First-principles data

Task: estimate the r2SCAN result for CuNiSb2 (P-3m1) (+1% biaxial strain in the (11-20) plane).
Answer: volume 18.5 Å3/atom
When unstrained CuNiSb2 (P-3m1) is measured, the volume is 18.26 Å³/atom (diffraction).

Task: estimate the HSE06 result for Ti4PdAu (Cmmm).
Answer: min. optical phonon freq. at Γ (imag. as negative) -51.69 1/cm

Task: estimate the LDA result for SnTiLu (P4/nmm).
Answer: volume 21.6 Å3/atom

Q: What does PET-OMat-S (machine-learned potential) give for MoCrSi4C6 (P3m1)?
A: The volume is 11.0 Å3/atom.

Q: What does r2SCAN give for CdInIr2 (P4/mmm)?
A: The crystal density is 15.31 g/cc, the avg. NN distance rNN is 2.771 Å, the a-axis length is 3.208 Å, the c lattice constant is 6.444 Å and the mean distance between the cadmium site and the 8 closest atoms is 2.806 Å.

Task: estimate the PBEsol result for Ni5Cr (P4/mmm) (remark: without LO-TO splitting).
Answer: highest Γ-point phonon frequency 306 1/cm

Q: What does PBEsol give for RbCaSbI6 (P312) (remark: without LO-TO splitting)?
A: The highest Γ-point phonon frequency is 189 1/cm.

Q: What does PET-OMAD-S (machine-learned potential) give for Mg4HgSe4Te (Imm2)?
A: The K0 is 44 GPa.

Task: estimate the PBEsol result for Zn2Ti6C (P4/mmm).
Answer: K0 137 GPa

Q: What does r2SCAN give for La2TeH4 (R-3m)?
A: The volume is 16.8 Å3/atom.

Task: estimate the HSE06 result for In2CuLaSi (Imm2).
Answer: computed E_gap 0.00 eV

Task: estimate the WC result for NiPtMo2 (I4/mmm).
Answer: volume 14.0 Å3/atom